crystal	symmetry	case	theory	remark	result	lab value
SrAuMnAs2	I-4m2	-	DFT (PBEsol)	-	cell parameter a 4.149 Å; c 12.16 Å; density ρ 7.767 g/cm^3; mean nearest-neighbour distance 2.724 Å	-
ordered W0.75Mo0.25Se2	P-6m2	-	PBE+D3(BJ)	-	effective mass of electrons 0.49 m0	-
YScTa2O8	P2	uniaxial [010] strain of -0.8%	DFT (PBE)	doubtful	directionally averaged hole effective mass (harmonic mean) 2.463 m0	-
SiO2	Pccn	-	PET-OMAD-S+D3(BJ) (machine-learned potential)	-	mean atomic volume 13.6 A^3/atom	SiO2 (P3221): volume = 12.55 Å³/atom (diffraction)
CoZnO2	P3m1	(0001) in-plane biaxial strain of -2.4%	DFT (PBEsol)	-	maximum local spin moment 2.496 μB; energy relative to the unstrained structure 7.587 meV atom⁻¹; direction-averaged in-plane stress σip (positive for tension) -4.008 GPa	-
BaMoO3	Pm-3m	lattice fixed to that of BaPbO3	SevenNet-l3i5 (machine-learned potential)	-	elastic tensor component C11 84.40 GPa; elastic tensor component C12 116.6 GPa; elastic tensor component C44 44.22 GPa	-
LuOCl	P4/nmm	-	r2SCAN meta-GGA	doubtful: it relaxed to a cell whose proportions differ from the given one's by over 8%	mean atomic volume 17.3 A^3/atom	-
Zn3Mn4O6F6	I-43m	-	PBE+U	-	maximum local spin moment 4.210 μB	-
Cu2CdSnTe2S2	Fmm2	(001) in-plane biaxial strain of +3%	SevenNet-l3i5 (machine-learned potential)	-	mean atomic volume 26.4 A^3/atom	-
Nb2BO	R-3m	lattice fixed to that of Nb2CO	DFT (PBE)	-	electronic density of states near the Fermi level (within about 0.2 eV) 0.281 states/eV per atom; average vF 7.314 10⁵ m/s	-
CaGaGeH	P3m1	+1% biaxial strain in the (0001) plane	revPBE	-	effective mass of electrons 0.21 m0	-
LiBaGaP2	I-4m2	uniaxial [001] strain of -2%	MACE-MPA-0 (machine-learned potential)	-	mean atomic volume 21.7 A^3/atom	-
BaPbHf2O6	P4/mmm	at 5 GPa	DFT (PBE)	-	mean atomic volume 14.1 A^3/atom	-
α-Si3N4	P31c	-	r2SCAN meta-GGA	-	calculated band gap 5.28 eV	optical gap = 5.6 eV (powder, diffuse reflectance edge)
Cd3MgCu2O6	P31m	-	WC	-	mean atomic volume 13.8 A^3/atom	-
SrSn3Te4	Pm-3m	-	SevenNet-0 (machine-learned potential)	-	G_Hill 18.83 GPa; aggregate Young's modulus Y (VRH) 48.41 GPa; elastic tensor component C11 93.98 GPa; elastic tensor component C12 9.45 GPa; elastic tensor component C44 10.19 GPa; polycrystalline Poisson's ratio ν (Hill average) 0.285	-